DFT results

formula  space group  system  theory  remark  result  measured
tetragonal Sn2Co  I4/mcm  -  r²SCAN  -  maximum on-site magnetic moment 0.61 Bohr magnetons; saturation magnetisation μ_0M_s 0.00 T; abs(P(EF)) 0.00 %; energy advantage of parallel spin alignment over the best alternative arrangement -20 meV per magnetic atom  -
AgAsS2  R-3  -  r²SCAN+rVV10  -  incompressibility 38 GPa  -
PdAs2  Pa-3  -  r²SCAN+rVV10  -  heat of formation -0.4 eV per atom  -
triclinic ordered K0.5Na0.5GaTi2O6  P-1  -  r²SCAN+rVV10  -  heat of formation -2.9 eV per atom  -
orthorhombic Ta2CuO6  Immm  -  r²SCAN+U  -  magnetic moment per atom 0.0 μ_B/atom  -
monoclinic DyCaCsSe3  P21/c  -  r²SCAN  -  atomic volume 31 A^3/atom  -
cubic WBeO4  F-43m  (110)-oriented surface  r²SCAN  -  γ_surf 0.4 J/m^2  -
orthorhombic Ir2Si  Pnma  -  r²SCAN  -  heat of formation -0.5 eV per atom  -
monoclinic Sn6Cu3Ir8Zr7Sc3Li4Sb4  Cm  -  r²SCAN  -  incompressibility 137 GPa  -
cubic Ga3Sc2Dy3O12  Ia-3d  -  HSE  4f levels left out  theoretical band gap 5.5 eV  -
orthorhombic Ga3Te2S  Cmcm  (001)-oriented surface  r²SCAN+rVV10  -  γ_surf 0.1 J/m^2  -
SrCaTeSe  Pmmn  -  r²SCAN+rVV10  -  incompressibility 44 GPa  -
monoclinic SnK3Cl5  P21/c  -  r²SCAN  -  incompressibility 15 GPa  -
orthorhombic Sn2NiLa  Cmcm  (111)-oriented surface, no spin  r²SCAN  -  γ_surf 1.0 J/m^2  -
cubic ZrBaO3  Pm-3m  -  r²SCAN  -  theoretical smallest direct band-gap energy Eg,dir 3.96 eV  smallest direct gap = 4.89 eV (cubic perovskite, UV-visible transmittance)
Ni6CdZnB4  Cm  -  r²SCAN  -  G 81 GPa; Young's modulus of elasticity 214 GPa  -
KCr24S36  P-3m1  -  r²SCAN  -  heat of formation -1.0 eV per atom  -
HfV3O6  R3  -  r²SCAN  -  theoretical band gap 0.4 eV  -
Hf6N  Pmma  (011) surface  r²SCAN  -  γ_surf 2.2 J/m^2  -
rhombohedral Zr3PS4  R-3m  -  GGA-PBEsol  -  incompressibility 35 GPa  -
tetragonal NdSbTe  P4/nmm  -  r²SCAN+rVV10  -  heat of formation -1.4 eV per atom  -
triclinic AlSrSi5O2N7  P1  -  r²SCAN  -  G 75 GPa; Young's modulus of elasticity 193 GPa  -
orthorhombic Bi6PdRh  Pmmn  (001)-oriented surface, slab: large  r²SCAN  -  adsorption energy E_ads of H at the r2SCAN level 0.17 eV; r2SCAN-calculated adsorption energy E_ads for CO -0.69 eV; ΔE(H*) − ΔE(CO*) computed with r2SCAN 0.86 eV  -
monoclinic Cu2B2O3I2  C2  (001)-oriented surface, another cut  r²SCAN  -  γ_surf 0.2 J/m^2  -